DFT results

formula & space group & theory & volume [Å³ per atom] & lab value \\
\hline
ScCu2Si2 & I4/mmm & r2SCAN meta-GGA & 14.5 & - \\
Ag1 Sc1 Se2 & No. 164 & r2SCAN meta-GGA & 21.8 & - \\
Bi1 La1 Mn4 O12 & No. 162 & r²SCAN+U & 11.4 & - \\
Ni2 O4 Zn1 & No. 88 & r²SCAN+U & 9.8 & - \\
Cs1 Cu1 Se2 & No. 47 & r2SCAN meta-GGA & 31.8 & - \\
Sc3As2S & Immm & r²SCAN+rVV10 & 19.4 & - \\
As3 H2 Mg3 Na1 O12 & No. 15 & r²SCANh & 10.8 & - \\
trilithium hexafluoroferrate & No. 148 & r2SCAN meta-GGA & 10.4 & - \\
La1 Ni2 Rh3 & No. 191 & r2SCAN meta-GGA & 16.0 & - \\
Cu1 K1 Se4 Tb2 & No. 63 & r2SCAN meta-GGA & 25.8 & - \\
CoRu4Si & P4/mmm & r2SCAN meta-GGA & 12.9 & - \\
LT-zirconium(IV) molybdate & - & r2SCAN meta-GGA & 18.1 & volume = 17.87 Å³/atom (diffraction) \\
chromium tetraboride & No. 58 & r2SCAN meta-GGA & 7.3 & CrB4 (Immm): volume = 7.45 Å³/atom (diffraction) \\
NdScBr3 & C2/m & r²SCAN+rVV10 & 29.7 & - \\
X1-lanthanum monosilicate & - & r2SCAN meta-GGA & 14.7 & - \\
N6 W5 & No. 193 & r2SCAN meta-GGA & 10.5 & - \\
K2 O11 Ta4 & No. 167 & r²SCANh & 12.3 & - \\
Si1 Sn1 Te3 & No. 162 & r2SCAN meta-GGA & 33.0 & - \\
MnPtAl & P63/mmc & r2SCAN meta-GGA & 14.9 & - \\
Ag1 Rb1 S3 Zr1 & No. 11 & r²SCAN+rVV10 & 24.2 & - \\
Sc3Mg2Zr & P4/mmm & r2SCAN meta-GGA & 23.7 & - \\
SmBS3 & Pna21 & r2SCAN meta-GGA & 19.9 & volume = 19.53 Å³/atom (298 K, diffraction) \\
Se4 Sr1 Y2 & No. 62 & r²SCAN+rVV10 & 27.5 & - \\
As1 In1 Te3 & No. 160 & r2SCAN meta-GGA & 33.9 & - \\
AgZn2AlO4 & I-42m & HSE06 hybrid DFT & 12.2 & - \\
MgNi2O3 & Immm & r2SCAN meta-GGA & 9.1 & - \\
delta′-Ti2N & I41/amd & r2SCAN meta-GGA & 12.6 & volume = 12.58 Å³/atom (diffraction) \\
Au1 I2 & No. 12 & r²SCAN+rVV10 & 34.7 & - \\
h-gallium monotelluride & - & HSE06+D3 & 28.8 & GaTe (C2/m): volume = 29.94 Å³/atom (diffraction) \\
MgSn2O5 & Cmcm & HSE06+D3 & 12.7 & - \\
Al3 F2 K1 Mg2 O10 Si2 & No. 5 & r2SCAN meta-GGA & 12.1 & - \\
C2 Nb1 Zr1 & No. 141 & r2SCAN meta-GGA & 12.1 & - \\